Computed values

According to r²SCANh, quartz-type gallium(III) phosphate has a calculated min. direct gap of 6.169 eV. Experimentally, it has a band gap of 7.1 eV.
At the PBEsol level, BaCaH₄ in Pmn2₁, #31 (fixed SrCaH₄ cell) shows a calculated min. direct gap of 2.627 eV.